Computed values

| crystal | space group | system | method | remark | calculated energy band gap [eV] | observed |
|---|---|---|---|---|---|---|
| SnSiO4 | #4 | - | r2SCAN meta-GGA | - | 3.1 | - |
| Fe2PCl | - | sheet, on the lattice of Fe2AsCl | DFT (PBE) | - | 0.0 | - |
| WVSe4 | #187 | under uniaxial strain of -2.25% in the [1-100] direction | vdW-DF-cx | - | 0.0 | - |
| In5AlN6 | P31m | - | DFT (PBEsol) | - | 0.3 | - |
| low quartz (silicon(IV) oxide) | - | under biaxial strain of -2% in the (0001) plane | r2SCAN+D4 | - | 6.6 | unstrained SiO2 (quartz, P3121): band gap 9.0 eV (approximate) |
| SnGeO4 | #30 | - | HSE03 | - | 2.4 | - |
| Fe2CoCu | #10 | - | DFT-LDA | - | 0.0 | - |
| SnGeO2 | #8 | - | rev-vdW-DF2 | - | 1.6 | - |
| ScGe2SbS5 | - | 2D form | LDA (VWN) | - | 0.9 | - |
| SnPbO3 | Amm2 | - | GW (G₀W₀@PBE) | - | 3.0 | SnPbO3 (Fd-3m): band gap 2.8 eV (powder, UV-vis diffuse reflectance) |
| NaNbSe2 | #194 | - | optB88-vdW | - | 0.6 | - |
| HfMoCN | #156 | under biaxial strain of +1.5% in the (0001) plane | WC | - | 0.0 | - |
| In2Al2NAs3 | Pm | - | SCAN | - | 0.0 | - |
| SnSi7 | #156 | under biaxial strain of -1% in the (0001) plane | DFT (PBEsol) | - | 0.0 | - |
| CSi2O6 | #21 | P = 2 GPa | HSE06 hybrid DFT | - | 7.9 | - |
| W2GeSiO8 | #82 | - | AM05 | - | 0.0 | - |
| TiIr2NbO8 | Cmmm | on the lattice of TiV2NbO8 | DFT (PBE) | - | 0.0 | - |
| TaNbC2 | #156 | using the TaNbN2 cell parameters | revPBE | - | 0.0 | - |
| theta-aluminum(III) oxide | #12 | under biaxial strain of -2% in the (001) plane | HSE06@PBE | - | 6.7 | unstrained Al2O3 (θ, C2/m): band gap 7.4 eV |
| CuGaSTe | #160 | - | DFT (PBEsol) | doubtful: the gap is so narrow that the bands may be crossed or inverted | 0.1 | - |
| VGa3 | Pm-3n | at 10 GPa | DFT (PBE) | not the ground state | 0.0 | - |
| hexagonal InGaO3 | - | - | GW (G₀W₀@PBE) | - | 2.9 | InGaO3 (β-Ga2O3 type, C2/m): band gap 3.3 eV (approximate) |
| LiScCoH5 | #129 | +3% biaxial strain parallel to (001), zero out-of-plane strain | DFT-LDA | doubtful: the gap is so narrow that the bands may be crossed or inverted | 0.1 | - |
| HfMoPt8 | #2 | under uniaxial strain of +2.4% in the [001] direction | vdW-DF | - | 0.0 | - |
| SrAl2ZrO6 | #155 | - | HSE06@PBE | - | 5.4 | - |
| CsMnP | #129 | spin polarization neglected | DFT-LDA | - | 0.0 | - |
| wurtzite magnesium telluride | #186 | under biaxial strain of -1% in the (0001) plane | GW (G₀W₀@PBE) | - | 3.6 | unstrained MgTe (β, wurtzite, P63mc): band gap 3.49 eV (direct) |
| GaAlN2 | #160 | R3m chemical order, 38% hetero-pairs | PBEsol0 | - | 4.6 | - |
| L12 LaPb3 | - | under biaxial strain of -1% in the (001) plane | DFT (PBEsol) | - | 0.0 | unstrained LaPb3 (Cu3Au type, Pm-3m): band gap 0 eV (a metal, no gap) |
| wurtzite gallium mononitride | #186 | using the AlN cell parameters | DFT (PBE) | - | 2.6 | unstrained GaN (wurtzite, P63mc): band gap 3.39 eV (298 K) |
| silver chromium diselenide | #160 | +3% biaxial strain parallel to (11-20), zero out-of-plane strain | DFT (PBE) | doubtful: the gap is so narrow that the bands may be crossed or inverted | 0.1 | unstrained AgCrSe2 (ordered layered phase, R3m): band gap 0.5 eV (single crystal, optical conductivity from reflectivity) |
| Ca4Se3Te | #8 | - | mBJ | doubtful | 0.2 | - |